MACE-MPA-0 (machine-learned potential) run on TiNb2Co in Imm2 finished: lowest optical phonon at the zone centre (negative if imaginary) = 93.58 cm⁻¹
LDA run on orthorhombic perovskite potassium niobate, biaxial ε∥ = +1.2%, (001) plane finished: mean electronic relative permittivity = 5.394, long-wavelength refractive index (mean over directions) = 2.322 [experiment: unstrained KNbO3 (Amm2): electronic permittivity 4.69, refractive index 2.33 (at 633 nm)]
PBEsol+SOC run on Co3Ta in Pmmn finished: density of states within about 0.2 eV of the Fermi level = 1.157 states/eV per atom, largest spin moment on one atom = 1.011 μB, largest orbital moment on one atom, in size = 0.063 μB
GGA-PBEsol run on Cu2HgIn2Se5 in Cm finished: energy of formation = -0.36 eV per atom
r2SCAN+D3(BJ)-ATM run on Rb2CdF4 in I4/mmm finished: energy of formation = -2.79 eV per atom
r2SCAN+D3(BJ) run on Ga2SeS in R3m, +0.5% uniaxial strain along [1-100] (remark: without LO-TO splitting) finished: top optical phonon = 348 cm⁻¹ [experiment: unstrained GaSe0.5S0.5 (alloy, layered hexagonal, P63/mmc): highest zone-centre phonon 340 cm⁻¹ (Raman spectroscopy)]
r2SCAN+D3(BJ) run on BiCd2O6Sb in R-3 finished: energy of formation = -1.41 eV per atom
rev-vdW-DF2 run on SnZnS2 in R3m finished: bulk modulus = 27 GPa
r²SCAN run on wurtzite MgS in P63mc, started as wurtzite finished: volume = 22.6 Å³ per atom [experiment: MgS (Fm-3m): volume 17.61 Å³/atom (diffraction)]
r2SCAN+D3(BJ) run on K2LiSb in R3m finished: volume = 31.8 Å³ per atom
LDA run on ordered Na1.5Li0.5ZrSe3 in C2/m finished: calculated band gap = 1.19 eV
r²SCAN run on Pb2InNbO6 in Fm-3m (remark: without LO-TO splitting) finished: top optical phonon = 840 cm⁻¹